First-principles data

* CaCu2As2 (P-3m1), Si substituting for As, 1 in 18: DFT-PBEsol substitutional energy 0.8 eV
* InGa2P3 (C2/m), (100) surface, 11.9 Å film: DFT-r2SCAN E$_{vac}$ − E$_{CBM}$ 4.1 eV
* Cd4HgSeTe4 (Imm2), (100) surface, 9.1 Å film: DFT-HSE06 calculated bandgap energy 2.0 eV
* Sc6InS4 (P21/m): DFT-HSE06 D(E) averaged from about 0.4 eV below to about 0.4 eV above E$_F$ 0.428 states/eV per atom
* ScTaCo2Bi2 (Pmn21), (100) surface, 6.4 Å film: DFT-r2SCAN E$_{vac}$ − E$_{CBM}$ 4.0 eV
* BiFeSc$_4$(001) surface (C2/c), 10.3 Å thin film: DFT-PBEsol workfunction 3.3 eV
* CsZnBr3 (C2/m), (001) surface, 11.6 Å film: DFT-HSE06 calculated bandgap energy 5.3 eV
* Al$_4$Mg$_2$Sr$_3$ (C2/m): BEEF-vdW D(E) averaged from about 0.2 eV below to about 0.2 eV above E$_F$ 0.571 states/eV per atom
* Cu$_2$Pt$_3$(0001) surface (R-3m), 10.8 Å thin film: DFT (LDA) (remark: doubtful: it includes the strain energy of another functional's geometry) E$_{surf}$ 1.7 J m-2
* chalcopyrite GaAgSe$_2$: SOGGA volume per atom 24 Å³/atom; vs observed: volume 24.42 Å³/atom (diffraction)
* β-PbO, Ir incorporated on the Pb sublattice, 1 out of 16: rVV10 substitutional energy 3.5 eV
* SnGaCu$_2$La(100) surface (P4/nmm), 10.9 Å thin film: PBEsol+D3(BJ) (remark: doubtful: the cells may differ in a second way, such as a distortion that only some of them made, so their differences needn't come from the stated change) workfunction 4.0 eV
* BiLaNa$_2$Te$_4$ (P2/m), Sr incorporated on the La sublattice, 1 out of 4: r2SCAN+D3(BJ)-ATM substitutional energy 1.6 eV
* Cu2SnTeS2 (Cc): DFT (LDA) (remark: doubtful: it includes the strain energy of another functional's geometry) E$_f$ -0.3 eV atom⁻¹
* Sc$_2$C$_3$N$_6$ (C2/m), neutral vacancy on the N sublattice (site 2 of 3), 33 atoms/cell: DFT-r2SCAN mean outward displacement of first-shell atoms from the defect site -0.280 Å, maximum displacement of a host atom from its unrelaxed position 0.312 Å
* RhBa$_6$Sb$_2$ (P31m), neutral interstitial N, 27-atom simulation cell, with respect to the elemental phases: SOGGA (remark: doubtful: it includes the strain energy of another functional's geometry) defect formation enthalpy ΔH$_f$ -1.5 eV
* Sn$_2$YMg (I-42m), neutral vacancy on the Sn sublattice (10-fold site), 32 atoms/cell: BLYP D(E) averaged from about 0.4 eV below to about 0.4 eV above E$_F$ 0.383 states/eV per atom
* Ga$_2$Pd$_2$ScLa(10-10) surface (P-3m1), 7.7 Å thin film: DFT-PBEsol D(E) averaged from about 0.2 eV below to about 0.2 eV above E$_F$ 0.843 states/eV per atom
* Pt2Ni3 (I4/mmm), (110) surface, 7.6 Å film: r2SCAN+rVV10 D(E) averaged from about 0.2 eV below to about 0.2 eV above E$_F$ 1.079 states/eV per atom, spin polarization near E$_F$ -55.01 %, highest spin magnetic moment among all atomic sites 1.035 Bohr magnetons
* Sn$_3$Pt$_2$PdSc$_3$ (P-62m): LDA (VWN) (remark: doubtful: it includes the strain energy of another functional's geometry) ScPtSn–ScPdSn mixing energy (P-62m endmembers as reference) -9.286 meV atom⁻¹
* V$_4$O$_2$HF$_7$ (P1): PET-OMat-S (machine-learned potential) volume per atom 12 Å³/atom
* Ga$_4$N$_3$As(010) surface (Cm), 6.7 Å thin film: DFT-r2SCAN average nearest-neighbour interatomic distance 1.947 Å, slab thickness d between the centres of the outermost atoms 6.731 Å, minimum interatomic distance 1.838 Å
* FeLaF$_6$(001) surface (Fm-3m), 8.5 Å thin film: HSE12 highest spin magnetic moment among all atomic sites 4.374 Bohr magnetons
* Mg$_2$CaS$_3$(010) surface (Immm), 8.1 Å thin film: DFT-HSE06 E$_{vac}$ − E$_{CBM}$ 1.7 eV